DFT results

With PBEsol, we obtain for ordered Si0.5Sn0.5 (#15) a calculated band gap of 0.18 eV.
With BLYP, we obtain for CaAg2La (#225) (on the lattice of CaMg2La) a calculated band gap of 0.00 eV.
Calculations on La2SSe2 (#71) with PBEsol yield a calculated band gap of 1.46 eV.
With r2SCAN+rVV10, we obtain for VSn2S2Se4 (#156) a calculated band gap of 0.00 eV.
Calculations on TiTaWMo (#47) with HSEsol yield a calculated band gap of 0.00 eV.
Calculations on ZrCoBi (#216) (-2% uniaxial strain along [110]) with PBEsol+DMFT yield a calculated band gap of 0.81 eV.
With r2SCAN, we obtain for NaAg3ZrS4 (#215) a calculated band gap of 1.76 eV.
With DD-r2SCANH, we obtain for Fr2NbOF5 (#107) (-4.5% uniaxial strain along [100], other dimensions held) a calculated band gap of 8.99 eV.
Calculations on Al2Se2S (#8) with RS-DDH yield a calculated band gap of 3.27 eV.
With TPSS, we obtain for Mg2Pt (#140) a calculated band gap of 0.00 eV.
With DD-r2SCANH+SOC, we obtain for Sr2GaNbO6 (Fm-3m) a calculated band gap of 5.72 eV. In experiments on Sr2GaNbO6 (I4/m), the band gap is 3.8 eV (powder, diffuse reflectance).
With LDA, we obtain for ThTeF2 (#59) a calculated band gap of 1.19 eV.